Simulation summary

r2SCAN meta-GGA run on Fe3N (P6322) (remark: doubtful; without LO-TO splitting) finished: highest phonon wavenumber at q = 0 (without LO–TO splitting) = 568 cm⁻¹
evGW0@r2SCAN run on Sn2Cs2BrCl5 (Cm, monoclinic) finished: calculated band gap = 4.5 eV
DFT (PBEsol) run on LiNbO3-type SnZnO3 (R3c, rhombohedral), uniaxially strained by +3% along [1-100] (remark: without LO-TO splitting) finished: highest phonon wavenumber at q = 0 (without LO–TO splitting) = 659 cm⁻¹
DFT-LDA run on In3HfZr2 (P4/mmm, tetragonal) finished: average volume per atom = 20 Å^3/atom
DFT-LDA run on ordered Ga0.4Al0.6As (Cm, monoclinic) finished: formation energy = -0.4 eV/atom
SG4 run on Ni2Nb (Fd-3m, cubic) finished: average volume per atom = 13 Å^3/atom
PET-OMat-S (machine-learned potential) run on AlTa2B (P6_3/mmc, hexagonal) finished: average volume per atom = 15 Å^3/atom
MGGAC run on InNa2KCl6 (R-3, rhombohedral) (remark: doubtful) finished: hole eff. mass (directional harmonic avg.) = 5.107 mₑ
DFT (PBEsol) run on AlKS2 (I-4m2, tetragonal) finished: calculated lowest direct band-gap energy E_dir = 2.824 eV
r2SCAN meta-GGA run on VYO4 (Cmcm, orthorhombic) finished: crystallographic density D_x = 3.780 g cm⁻³, mean nearest-neighbour distance = 1.798 angstrom, unit-cell edge length a = 5.789 angstrom, lattice parameter b = 8.633 angstrom, c = 7.167 angstrom, smallest separation between any vanadium atom and another atom = 1.675 angstrom [measured: VYO4 (I41/amd): density 4.22 g/cm³ (298 K)]
r2SCAN meta-GGA run on ordered In0.5Al0.5Sb (P3m1, trigonal), +4.5% biaxial strain in (11-20), no Poisson relaxation (remark: doubtful: the gap is so narrow that the bands may be crossed or inverted) finished: calculated band gap = 0.0 eV
DFT (PBEsol) run on V2BiInO8 (I-4m2, tetragonal) finished: formation energy = -2.0 eV/atom
HSE06 hybrid DFT run on InCu2BS4 (I-4, tetragonal) finished: calculated band gap = 2.5 eV
DFT (PBEsol) run on Zr4GaSiC2 (P-6m2) finished: formation energy = -0.8 eV/atom
AM05 run on CsKRb2Mg4Bi4 (I4mm) finished: calculated lowest direct band-gap energy E_dir = 0.448 eV
HSEsol run on Sc3AlN4 (I4/mmm), +1% biaxial strain in the (001) plane finished: calculated band gap = 1.3 eV
DFT-LDA run on Zn3Mg3S2Te4 (P1, triclinic) finished: calculated band gap = 1.1 eV
PET-OMAD-S+D3(BJ) (machine-learned potential) run on Al4Ga2P3As3 (Pmm2, orthorhombic) finished: θ_D^el = 390.5 K
HSE06 hybrid DFT run on BiCs2OF5 (I4mm, tetragonal), constrained to the Cs2VOF5 lattice finished: calculated band gap = 3.5 eV
HSE03 run on HfWCu4 (F-43m) (remark: doubtful) finished: average volume per atom = 14 Å^3/atom
SevenNet-0 (machine-learned potential) run on GaAgO2 (I-42d, tetragonal), uniaxially strained by +2.4% along [110] finished: energy difference ΔE with respect to the unstrained lattice = 1.673 meV/atom, uniaxial stress σ (positive in tension) = 1.572 GPa
DFT (PBEsol) run on Al5BN6 (P31m, trigonal), uniaxially strained by +2% along [0001] finished: energy difference ΔE with respect to the unstrained lattice = 4.133 meV/atom, uniaxial stress σ (positive in tension) = 7.127 GPa
DFT (PBEsol) run on Ga2NAs (P3m1, trigonal) finished: DOS within ~0.2 eV of E_F = 0.139 states/eV per atom, directionally averaged bare plasma frequency = 2.633 eV, ab-plane unscreened plasma frequency = 2.917 eV, direction-averaged resistivity scaling figure of merit (ρ_0λ) = 41.50 10⁻¹⁶ Ω m², bulk resistivity × MFP, basal plane = 33.69 10⁻¹⁶ Ω m²
DFT (PBEsol) run on CuCa2O4 (I4/mmm, tetragonal), constrained to the Sr2CuO4 lattice (remark: without LO-TO splitting) finished: highest phonon wavenumber at q = 0 (without LO–TO splitting) = 575 cm⁻¹
r2SCAN meta-GGA run on Mn2Hg2S3Te (Pm, monoclinic) finished: average distance from the Hg site to its 3 nearest neighbors = 2.591 angstrom
DFT (PBEsol) run on MnFr2Cl6 (Fm-3m, cubic) (remark: doubtful) finished: hole eff. mass (directional harmonic avg.) = 2.684 mₑ
vdW-DF3-opt2 run on B2NP (P-4m2, tetragonal) finished: hole eff. mass (directional harmonic avg.) = 0.321 mₑ, shear modulus (VRH average) = 208.4 GPa, E_VRH = 480.1 GPa, C11 = 511.5 GPa, C12 = 51.26 GPa
B3LYP run on Hg3Cd3Se5Te (P3m1, trigonal) finished: calculated band gap = 0.2 eV
optB86b-vdW run on CuAg2Mo (I4/mmm, tetragonal), constrained to the MoRh2Cu lattice finished: DOS within ~0.2 eV of E_F = 0.905 states/eV per atom, mean carrier speed at the Fermi energy = 2.396 10⁵ m/s
r2SCAN meta-GGA run on LiO (P-6m2, hexagonal), P = 4 GPa finished: calculated lowest direct band-gap energy E_dir = 2.884 eV [measured: LiO (P63/mmc) at ambient pressure: optical gap 3.0 eV (powder, 295 K, UV/Vis diffuse reflectance)]
rVV10 run on Ac3H3I2ClBr3 (Cm, monoclinic) finished: lowest zone-centre optic mode frequency (negative when imaginary) = 43.93 cm⁻¹
Stillinger-Weber (force field) run on Hg4ZnSe2Te3 (R3m), -3% biaxial strain in the (11-20) plane finished: average volume per atom = 29 Å^3/atom